First-principles data

tetragonal ScSi2TaO8 (I-4m2), +0.75% (110) biaxial strain by PBEsol (remark: doubtful) -> mh* (harmonic average over directions) 2.435 m0
tetragonal InPS4 (I-4), [001] axis strained uniaxially by +3% by PBE0@PBE -> calculated Eg 4.10 eV; vs measured: unstrained InPS4 (I-4): band gap = 3.44 eV
tetragonal RbBa4Sb3O (I4/mcm) by PBEsol -> ΔHf -1.45 eV atom⁻¹
HfZr2TiO8 (I-42m) by PBEsol (remark: without LO-TO splitting) -> highest phonon wavenumber at q = 0 (without LO–TO splitting) 733 cm⁻¹
tetragonal CaTiO3 by B3LYP -> calculated Eg 4.19 eV; vs measured: CaTiO3 (Pnma): band gap = 3.49 eV
rhombohedral BaTiO3 (R3m), -1.5% uniaxial strain along [0001] by GW (G₀W₀@PBE) -> calculated lowest direct bandgap 3.874 eV; vs measured: unstrained BaTiO3 (P4mm): smallest direct gap = 3.05 eV (298 K, optical absorption)
hexagonal BN, at a pressure of 1.5 GPa by PBE0 -> calculated Eg 5.32 eV; vs measured: BN (h-BN, P63/mmc) at ambient pressure: band gap = 5.9 eV (approximate)
orthorhombic ZrFePd (Imma) by revPBE -> calculated Eg 0.00 eV
Cd2AsBr, free-standing 2D crystal, uniaxially strained in-plane by +2.4%, normal to a shortest lattice vector by PBEsol (remark: doubtful: the result may owe much to the strain of another method's geometry) -> calculated Eg 0.00 eV
rock-salt NaF, [110] axis strained uniaxially by +1% by vdW-DF-cx -> calculated Eg 6.20 eV; vs measured: unstrained NaF (Fm-3m): band gap = 11.5 eV
tetragonal ordered Si0.25Ge0.75 (P-4m2) by LAK -> calculated Eg 0.75 eV
monoclinic ordered AuInSe0.5S1.5 (C2) by PBE0 -> calculated lowest direct bandgap 3.049 eV
orthorhombic Fe2Co3Ni3 (Fmmm), [010] axis strained uniaxially by -3% by EAM (force field) -> volume per atom 11.1 Å³/atom
tetragonal ordered AlP0.5As0.5 (P-4m2) by MACE-MPA-0 (machine-learned potential) -> volume per atom 21.9 Å³/atom
tetragonal ReMoO6 (P4/mmm), [100] axis strained uniaxially by +1% by PBEsol -> volume per atom 13.5 Å³/atom
WSTe (R3m) by PBE+D3(BJ) -> volume per atom 19.9 Å³/atom